Computed values

Task: estimate the rev-vdW-DF2 result for LiTe (space group P-1).
Answer: average volume per atom 27.3 A^3/atom

Task: estimate the r2SCAN+rVV10 result for Li4PbSb2 (space group R-3m).
Answer: harmonic average of the effective mass of holes over crystal directions 0.414 m_0

Q: What does hybrid DFT (HSE06) give for Pt4Pd3Au5 (space group Cm, #8)?
A: The calculated energy band gap is 0.00 eV.

Task: estimate the LAK result for Pb2AuI7 (space group P-1, #2).
Answer: calculated energy band gap 1.32 eV

Task: estimate the HISS+SOC result for Sr3Sb2O8 (space group R-3m, #166) (remark: without LO-TO splitting).
Answer: highest optical phonon frequency at Γ 867 1/cm

Q: What does WC give for CdSnSe2 (space group P4/mmm, #123)?
A: The N(E) within ~0.2 eV of E_F is 0.192 states/eV per atom.

Q: What does DFT (PBEsol) give for Rh4IrPtCu6 (space group Cm, #8)?
A: The N(E) within ~0.4 eV of E_F is 1.103 states/eV per atom, the Hill shear modulus is 84.28 GPa, the aggregate Young's modulus Y (VRH) is 225.0 GPa, the maximum zone-centre phonon frequency ω_max of the modelled cell is 260.9 1/cm, the Poisson's ratio (Voigt–Reuss–Hill average) is 0.335 and the longitudinal wave velocity of the polycrystalline aggregate is 5.148 km/s.

Q: What does SevenNet-0 (machine-learned potential) give for Mg6ZnO7 (space group I4/mmm, #139)?
A: The elastic stiffness c44 is 99.45 GPa, the Poisson's ratio (Voigt–Reuss–Hill average) is 0.248, the longitudinal wave velocity of the polycrystalline aggregate is 8.034 km/s, the v_t (polycrystal) is 4.648 km/s and the Debye temperature from elastic wave velocities is 719.8 K.

Task: estimate the SCAN result for BaCrO3 (space group Pm-3m, #221) (keeping the BaMoO3 lattice).
Answer: calculated energy band gap 0.00 eV

Task: estimate the rVV10 result for titanium ditelluride (space group P6_3mc, #186).
Answer: average volume per atom 28.4 A^3/atom
As measured, TiTe2 (P-3m1) has a volume of 26.76 Å³/atom (diffraction).

Q: What does hybrid DFT (HSE06) give for CoAl2Si (space group P6_3/mmc, #194)?
A: The calculated energy band gap is 0.00 eV.

Q: What does DFT (LDA) give for NiSi2P3 (space group Imm2, #44) (uniaxially strained by +3% along [100])?
A: The calculated energy band gap is 0.00 eV.

Q: What does DFT (LDA) give for Ra2ZnSeO6 (space group Fm-3m, #225) (remark: without LO-TO splitting)?
A: The highest optical phonon frequency at Γ is 576 1/cm.

Task: estimate the DFT (r2SCAN) result for Ti2NbAl5 (space group Pmmm).
Answer: K_0 126 GPa

Q: What does DFT (PBEsol) give for PbAl2HfSe6 (space group R-3, #148)?
A: The elastic stiffness c44 is 20.63 GPa, the maximum zone-centre phonon frequency ω_max of the modelled cell is 318.0 1/cm, the Poisson's ratio (Voigt–Reuss–Hill average) is 0.251, the longitudinal wave velocity of the polycrystalline aggregate is 3.609 km/s, the v_t (polycrystal) is 2.080 km/s and the Debye temperature from elastic wave velocities is 231.9 K.

Q: What does DFT (PBEsol) give for Ba3In2As3P (space group C2) (at 1 GPa)?
A: The lowest zone-centre optic mode frequency (negative when imaginary) is 40.04 1/cm.